DFT-r2SCAN run on Hf₂ZrMoSi₂ (#42) finished: computed bandgap = 0.0 eV
GW (G₀W₀@r2SCAN) run on CdZn₃Se₄ (#160), +2.4% biaxial strain in the (11-20) plane, other dimensions held finished: computed bandgap = 1.7 eV; vs experiment: CdZn3Se4 (alloy, F-43m): band gap = 2.46 eV (film, 15 K, photoluminescence)
DFT (LDA) run on TaWMo₂Si₈ (#47) finished: computed bandgap = 0.0 eV
mBEEF run on In₃N₂P (#156), +1% uniaxial strain along [11-20] finished: computed bandgap = 0.0 eV
DFT-r2SCAN run on MoAl₂ (#10), on the lattice of TiAl2 finished: computed bandgap = 0.0 eV; vs experiment: unstrained MoAl2 (phase not stated): band gap = 0 eV (metallic, no gap)
DD-RSH-CAM+SOC run on Na2Li2BaP2 (R-3m) finished: computed bandgap = 1.8 eV
DFT-HSE06 run on chalcopyrite magnesium silicon arsenide (#122), +0.8% biaxial strain in the (100) plane finished: computed bandgap = 1.9 eV; vs experiment: unstrained MgSiAs2 (I-42d): band gap = 1.83 eV
DFT-HSE06 run on LiLuPdSn (#216) finished: computed bandgap = 0.4 eV
PBEsol+SOC run on CsAlSe₃ (#9), +0.8% biaxial strain in the (001) plane finished: computed bandgap = 1.7 eV
AM05 run on Sr₃InO (#221), +1% biaxial strain in the (001) plane finished: computed bandgap = 0.0 eV
TPSS run on Ga₃NPSb (#156), at 2 GPa finished: computed bandgap = 0.0 eV
PBEsol+SOC run on IrCo₄ (#166) finished: computed bandgap = 0.0 eV
AM05+SOC run on B2 VRu (#221) finished: computed bandgap = 0.0 eV; vs experiment: band gap = 0 eV (CsCl type, a metal, no gap)
HSE03+SOC run on Zr₄RhCu (#65), on the lattice of Ti4RhCu finished: computed bandgap = 0.0 eV
DFT-r2SCAN run on Sc₃GaAlN₅ (#107), on the lattice of Sc3InAlN5 finished: computed bandgap = 0.8 eV
RS-DDH run on RbHS (rubidium hydrogen sulfide) (#11), +0.75% biaxial strain in the (010) plane finished: computed bandgap = 5.8 eV